Calculated properties

r²SCAN+rVV10 gives Li2PtF6 in P-31m a shear modulus of 17 GPa and a modulus of elasticity in tension of 42 GPa. r²SCAN+rVV10 gives α-iron oxyhydroxide a maximum local moment m_max of 3.75 μ_B, a magnetization of 0.00 T and an energy of the lowest non-ferromagnetic order relative to the ferromagnetic state of -261 meV per magnetic atom. As measured, FeO(OH) (Pnma) has an ordered moment of 3.64 μB (for Fe, 64.8 K, neutron powder diffraction) and a saturation magnetisation of 0.0025 T (α, goethite, 298 K, approximate, weak ferromagnetism of antiferromagnet). r²SCAN+U gives AgNi3O4 in Cmmm a mean atomic volume of 9.9 Å^3/atom. r²SCAN+U predicts that iron(II) oxide in Ama2 has a ΔH_f of -1.28 eV atom⁻¹. In experiments on FeO (wüstite, Fm-3m), the formation enthalpy is -272 kJ/mol (298.15 K, actual composition about Fe0.95O).